{"compound": "YCu2ScTe4 (yttrium copper scandium telluride)", "space_group": "P2/m, #10", "method": "HSE06 with spin–orbit coupling", "undoped Seebeck coefficient with scattering by density of states (300 K) [μV/K]": 253, "undoped Seebeck coefficient with scattering by density of states (600 K) [μV/K]": 111, "undoped Seebeck coefficient with scattering by density of states (900 K) [μV/K]": 92}
{"compound": "PbTm2S4 (lead thulium sulfide)", "space_group": "Pnma, #62", "method": "DFT (r2SCAN)", "remark": "without LO-TO splitting", "top optical phonon [cm⁻¹]": 340}
{"compound": "CdGaON", "space_group": "Pca21, #29", "system": "valence-band holes", "method": "r²SCAN with spin–orbit coupling", "remark": "The undoped crystal's own electrons and holes change the coefficient by 10 μV/K or more up to 10¹⁸ per cm³ at 900 K, and the second set's often at heavier doping and lower temperature too. Those values hang on the gap, and on giving electrons and holes the same relaxation time. r2SCAN usually makes a gap too narrow. HSE06 gives these bands a gap of 1.64 eV", "Seebeck coefficient at 600 K (doping 1e+18 per cm³) [μV/K]": 701, "Seebeck coefficient at 600 K (doping 1e+19 per cm³) [μV/K]": 504, "Seebeck coefficient at 600 K (doping 1e+20 per cm³) [μV/K]": 308, "Seebeck coefficient at 600 K (doping 1e+21 per cm³) [μV/K]": 126}
{"compound": "UO2F2", "space_group": "R-3m", "system": "electrons", "method": "r²SCAN with spin–orbit coupling", "remark": "The electrons are so heavy that they may hop rather than move in bands, which the calculation assumes", "highest power factor over relaxation time (300 K) [×10¹⁰ W/(m K² s)]": 9.1, "highest power factor over relaxation time (600 K) [×10¹⁰ W/(m K² s)]": 8.7, "highest power factor over relaxation time (900 K) [×10¹⁰ W/(m K² s)]": 7.2}
{"compound": "MgGa2Te4 (magnesium gallium telluride)", "space_group": "R-3m, #166", "system": "at 600 K", "method": "r²SCAN+rVV10", "median speed (heat carriers along the best direction) [km/s]": 1.4, "median lifetime (heat carriers along the best direction) [ps]": 6.6}
{"compound": "gallium selenite", "space_group": "P63/m, #176", "method": "DFT (r2SCAN)", "highest phonon frequency [cm-1]": 840, "mean phonon frequency [cm-1]": 384, "Debye temperature of the mean phonon frequency [K]": 736, "widest phonon gap [cm-1]": 40, "zero point energy [meV/atom]": 71.4, "isochoric specific heat at 298 K [J/(g K)]": 0.494}
{"compound": "HfZr2Se6 (hafnium zirconium selenide)", "space_group": "P-3m1, #164", "system": "at 300 K", "method": "r²SCAN+rVV10", "lattice thermal conductivity (a) [W/(m K)]": 10, "lattice thermal conductivity (b) [W/(m K)]": 10, "lattice thermal conductivity (c) [W/(m K)]": 1.2}
{"compound": "ZnMnGeO4", "space_group": "Pnma, #62", "method": "r²SCAN+U", "remark": "without LO-TO splitting", "top optical phonon [cm⁻¹]": 770}
{"compound": "platinum disulfide", "space_group": "P63mc, #186", "system": "at 300 K", "method": "r²SCAN+rVV10", "lattice thermal conductivity (a) [W/(m K)]": 140, "lattice thermal conductivity (b) [W/(m K)]": 140, "lattice thermal conductivity (c) [W/(m K)]": 3.1, "expt.": "PtS2 (P-3m1): thermal conductivity 85.6 W/(m K) (film, 4 nm, in the basal plane, 295 K, optothermal Raman)"}
{"compound": "YCu2ScO4", "space_group": "P-3m1", "system": "electrons", "method": "HSE06 with spin–orbit coupling", "Seebeck coefficient at 900 K (doping 1e+18 per cm³) [μV/K]": -722, "Seebeck coefficient at 900 K (doping 1e+19 per cm³) [μV/K]": -524, "Seebeck coefficient at 900 K (doping 1e+20 per cm³) [μV/K]": -327, "Seebeck coefficient at 900 K (doping 1e+21 per cm³) [μV/K]": -144}
{"compound": "Ba3YRhO6", "space_group": "R-3c", "system": "at 300 K", "method": "DFT (r2SCAN)", "cubic forces at classical thermal displacements percent of harmonic": 15, "four phonon percent of heat carrying phonons scattering": 4, "tunnelling percent of conductivity": 6}
{"compound": "GaNbO4", "space_group": "P2/c", "method": "DFT (r2SCAN)", "electron Frohlich coupling": 2.41, "electron polaron binding [meV]": 205, "electron polaron mass [m_e]": 2.0, "mean longitudinal polar phonon [meV]": 82}